{"compound": "LiZn2GaO4", "space_group": "Pmn21", "method": "hybrid DFT (HSE06)", "calculated smallest direct band-gap energy E_g,dir [eV]": 3.73}
{"compound": "Li2Ca2MgSn2Te6", "space_group": "#166", "method": "hybrid DFT (HSE06)", "calculated smallest direct band-gap energy E_g,dir [eV]": 1.43}
{"compound": "Cr2Ti2V2O9", "space_group": "P-3c1", "method": "hybrid DFT (HSE06)", "calculated smallest direct band-gap energy E_g,dir [eV]": 1.45, "calculated density [g/cm^3]": 4.94, "signed distance to the hull of all other phases (positive above) [meV/atom]": 35}
{"compound": "Ba2Mo2O4(OH)F7", "space_group": "#1", "method": "hybrid DFT (HSE06)", "calculated smallest direct band-gap energy E_g,dir [eV]": 5.26, "calculated electronic band gap E_g with SOC included [eV]": 5.16}
{"compound": "CdAl2SnAs4", "space_group": "#82", "method": "r2SCAN+rVV10", "calculated smallest direct band-gap energy E_g,dir [eV]": 0.87}
{"compound": "calcium strontium orthosilicate (SrCaSiO4)", "space_group": "#62", "method": "hybrid DFT (HSE06)", "calculated smallest direct band-gap energy E_g,dir [eV]": 5.83}
{"compound": "Ruddlesden-Popper Sr2ZrO4", "space_group": "#139", "method": "r2SCAN0", "calculated smallest direct band-gap energy E_g,dir [eV]": 6.16, "calculated density [g/cm^3]": 5.14, "signed distance to the hull of all other phases (positive above) [meV/atom]": 34}
{"compound": "MgMn2Si4O12", "space_group": "P-1", "method": "r2SCAN+U+rVV10", "calculated smallest direct band-gap energy E_g,dir [eV]": 2.66}
{"compound": "NiAs-type magnesium sulfide", "method": "HSEsol", "calculated smallest direct band-gap energy E_g,dir [eV]": 4.75, "calculated density [g/cm^3]": 2.70, "signed distance to the hull of all other phases (positive above) [meV/atom]": 29, "measured": "MgS (Fm-3m): density = 2.68 g/cm³ (pycnometry)"}
{"compound": "CuNbO3", "space_group": "#148", "method": "hybrid DFT (HSE06)", "calculated smallest direct band-gap energy E_g,dir [eV]": 2.41, "measured": "CuNbO3 (C2/m): smallest direct gap = 2.09 eV (powder, diffuse reflectance)"}
{"compound": "half-Heusler ZrCoSb", "method": "hybrid DFT (HSE06)", "calculated smallest direct band-gap energy E_g,dir [eV]": 2.53}
{"compound": "half-Heusler ZrNiSn", "space_group": "F-43m", "method": "hybrid DFT (HSE06)", "calculated smallest direct band-gap energy E_g,dir [eV]": 1.23, "calculated electronic band gap E_g with SOC included [eV]": 0.59, "calculated density [g/cm^3]": 7.88, "signed distance to the hull of all other phases (positive above) [meV/atom]": -190, "measured": "smallest direct gap = 1.0 eV (half-Heusler, single crystal, optical reflectivity with Kramers-Kronig analysis), band gap = 0.45 eV (half-Heusler, single crystal, optical reflectivity with Kramers-Kronig analysis), density = 7.81 g/cm³ (MgAgAs type, X-ray density, X-ray powder diffraction)"}